Simulation summary

At the PBEsol level, Au4Li12SO11 (No. 38) (+1.5% axial strain in the [010] direction) shows a lattice parameter a of 3.639 Å, a b of 13.16 Å, a cell length c of 13.07 Å, a ρ of 5.727 g/cm^3, an avg. NN distance rNN of 1.947 Å and a minimum first-shell coordination distance d_min of Au of 1.984 Å. At the MACE-MPA-0+D3(BJ) (machine-learned potential) level, TiMg2GeO6 (No. 146) shows a c44 of 77.02 GPa, a polycrystalline Poisson's ratio ν (Hill average) of 0.274, a longitudinal sound velocity vl (polycrystalline) of 8.068 km s⁻¹, a vt (polycrystal) of 4.502 km s⁻¹ and a θD from elastic constants of 690.1 K. At the PET-OMat-S (machine-learned potential) level, TiMo (Cmmm) (at 4 GPa) shows a V/N of 15.6 A^3/atom. At the PBE level, wurtzite MgSe (P63mc) shows a calculated band gap of 2.67 eV. Measurements on MgSe (zincblende, F-43m) find a band gap of 4.0 eV. According to PET-OMat-S (machine-learned potential), Al8Cu4Th (No. 139) has a VRH shear modulus G of 53.06 GPa, a Hill Young's modulus EH of 135.4 GPa, a c11 of 180.9 GPa, a c12 of 57.16 GPa, a c13 of 67.69 GPa and a c33 of 159.7 GPa. According to PBE+D3(BJ), ZrBaO2I2 (No. 99) has a V/N of 24.6 A^3/atom. At the HSE06@PBE level, InGa3Al2P6 (Cm) (+2.4% biaxial strain in the (100) plane, other dimensions held) shows a calculated minimum direct band gap of 1.821 eV. According to LDA, GeSiN2O (No. 4) ((001)-plane biaxial strain: -1.2%) has a conduction-band effective mass of 0.44 m_e. According to PET-OMat-S (machine-learned potential), SrCaMg4Sb4 (P2/m) has a ΔEf of -0.72 eV per atom. At the PET-OMAD-S (machine-learned potential) level, Zr2WMoN4 (Cm) (+0.5% biaxial strain in the (001) plane) shows a strain energy Es of 0.981 meV per atom and a half-trace of the in-plane stress tensor (compression negative) of 2.832 GPa. At the r2SCAN level, PbNa (No. 123) shows a density of states N(E) averaged over approximately EF ± 0.2 eV of 0.432 states/eV per atom. According to PBE, a nanosheet of PtSnS4 (in-plane εxx = εyy = -1%) has an ionisation energy of 6.05 eV. At the Stillinger-Weber (force field) level, ordered HgS0.5Te0.5 (No. 156) shows a V/N of 29.0 A^3/atom. According to r2SCAN, K2TeOF4 (No. 63) has a longest F bond length in the first coordination shell of 2.072 Å. At the PBEsol level, MnTiO3 (R3c) shows a V/N of 10.4 A^3/atom. Experimentally, MnTiO3 (R-3) has a volume of 10.89 Å³/atom (diffraction). At the HSE06 level, a nanosheet of ordered W0.5Mo0.5S2 (uniaxial strain of -1.5% parallel to the shortest primitive vector) shows a calculated minimum direct band gap of 2.301 eV. According to PBEsol, Cu4NH (P-43m) (-2.4% biaxial strain in the (001) plane) has a ρ of 7.067 g/cm^3, an avg. NN distance rNN of 1.655 Å, a minimum first-shell coordination distance d_min of N of 1.837 Å, a longest N bond length in the first coordination shell of 1.837 Å and a (001) out-of-plane strain of 4.349 %. According to r2SCAN, TiNb3O8 (No. 65) has a ρ of 5.489 g/cm^3, an avg. NN distance rNN of 1.985 Å, a lattice parameter a of 6.747 Å, a b of 6.867 Å, a cell length c of 5.936 Å and an average Ti-site bond length (6 nearest neighbors) of 1.988 Å. At the r2SCAN+rVV10 level, GaV2N (No. 194) (+2% axial strain along [0001] at fixed cross-section) shows a density of states N(E) averaged over approximately EF ± 0.2 eV of 0.763 states/eV per atom. According to SCAN, SnAg2Au (No. 225) has a density of states N(E) averaged over approximately EF ± 0.2 eV of 0.269 states/eV per atom and a mean carrier speed at the Fermi energy of 11.94 10⁵ m/s. At the rev-vdW-DF2 level, Mo3TaS4Se4 (No. 156) shows a density of states N(E) averaged over approximately EF ± 0.4 eV of 0.212 states/eV per atom. According to LDA, SiGe3 (P3m1) (-0.75% biaxial strain in the (0001) plane) has a calculated band gap of 0.20 eV. According to PBEsol, Cu2SrO3 (No. 65) has a V/N of 13.0 A^3/atom. According to HSE06@PBE, ordered Hg0.25Zn0.75S (No. 156) (+2.25% [1-100]/[11-20] shear strain) has a calculated band gap of 1.69 eV.